Computed values

GGA-PBEsol gives ordered Sc0.5In0.5N [No. 166] (sheared by +3.6% between the [0001] and [1-100] axes) a calculated bandgap energy of 1.74 eV.
r²SCAN+D4 gives CaZn2Sb2 [No. 164] (biaxially strained by -1% in the (0001) plane) a calculated bandgap energy of 0.31 eV. In the lab, unstrained CaZn2Sb2 (P-3m1) shows a band gap of 0.26 eV (polycrystal, thermal gap from the Seebeck maximum).
LDA predicts that WTiGe2Si2 [No. 99] has a calculated bandgap energy of 0.00 eV.
GGA-PBEsol predicts that LiGaSe2 [No. 122] has a calculated bandgap energy of 2.12 eV. As measured, it has a band gap of 3.4 eV (powder, optical band gap).
GGA-PBE predicts that B2PSb [No. 160] (biaxially strained by +1% in the (0001) plane) has a calculated bandgap energy of 0.45 eV.
WC gives AlSb a calculated bandgap energy of 1.20 eV. Experimentally, AlSb (F-43m) has a band gap of 1.6 eV (zincblende, 0 K).
GGA-PBEsol gives IrCuAl2 [No. 187] a calculated bandgap energy of 0.00 eV.
HSE06@PBE predicts that KLaO2 [No. 166] has a calculated bandgap energy of 5.38 eV.